Calculated properties

At the PET-OMAD-S (machine-learned potential) level, Mg₄SSeTe₂ (space group No. 44) shows a highest zone-centre vibration of the computed cell of 297.4 cm⁻¹ and an energy relative to the P4/mmm order of -20.45 meV/atom.
At the SevenNet-l3i5 (machine-learned potential) level, CsCl-type lithium auride (space group No. 221) shows a highest zone-centre vibration of the computed cell of 346.2 cm⁻¹.
According to GGA-PBE, rock salt zinc oxide has a highest zone-centre vibration of the computed cell of 498.1 cm⁻¹.
According to GGA-PBE, a nanosheet of tungsten disulfide has a highest zone-centre vibration of the computed cell of 425.3 cm⁻¹.
At the GGA-PBE level, O'3-NaNiO2 (space group C2/m) (remark: not the ground state) shows a highest zone-centre vibration of the computed cell of 559.3 cm⁻¹ and a largest spin moment on one atom of 0.677 μB. Experiment gives it an ordered moment of 1 μB (monoclinic Jahn-Teller distorted layered structure, powder, for Ni, neutron diffraction).
At the MACE-MPA-0 (machine-learned potential) level, TaSbO5 (space group Pmmm) shows a highest zone-centre vibration of the computed cell of 888.6 cm⁻¹ and an energy relative to the Pmma order of 31.46 meV/atom.
According to GGA-PBEsol, yttrium niobate (space group No. 125) has a highest zone-centre vibration of the computed cell of 834.6 cm⁻¹.
At the PET-OMat-S (machine-learned potential) level, manganese(II) sulfide (space group No. 166) (-1.5% biaxial strain parallel to (0001)) shows a highest zone-centre vibration of the computed cell of 279.9 cm⁻¹.
According to CHGNet 0.3.0 (machine-learned potential), CrKLaO₄ (space group No. 63) (Amm2 atomic arrangement with 78% mixed pairs) (remark: doubtful: it relaxed to a cell whose proportions differ from the given one's by over 8%) has a highest zone-centre vibration of the computed cell of 604.9 cm⁻¹ and an energy relative to the I4mm order of 10.70 meV/atom.
At the PET-OMat-S (machine-learned potential) level, LaIr3GeSi (space group P6/mmm) shows a highest zone-centre vibration of the computed cell of 438.3 cm⁻¹ and an energy relative to the P-6m2 order of -14.05 meV/atom.
According to LDA, InBPAs (space group Ima2) has a highest zone-centre vibration of the computed cell of 614.1 cm⁻¹ and an energy relative to the Pm order of -0.444 meV/atom.
According to MACE-MPA-0 (machine-learned potential), HfO₆Sr₂Zr (space group No. 127) has a highest zone-centre vibration of the computed cell of 775.4 cm⁻¹ and an energy relative to the I4/m order of 0.309 meV/atom.
At the PET-OMat-S (machine-learned potential) level, CoW (space group No. 221) shows a highest zone-centre vibration of the computed cell of 119.4 cm⁻¹.
According to MACE-MPA-0 (machine-learned potential), BaSrZrTiO6 (space group P4/nmm) has a highest zone-centre vibration of the computed cell of 779.0 cm⁻¹ and an energy relative to the F-43m order of -4.253 meV/atom.
At the rigid-ion Morse (force field) level, Sr2ZrSnO6 (space group P4/mbm) shows a highest zone-centre vibration of the computed cell of 925.9 cm⁻¹ and an energy relative to the I4/m order of 0.856 meV/atom.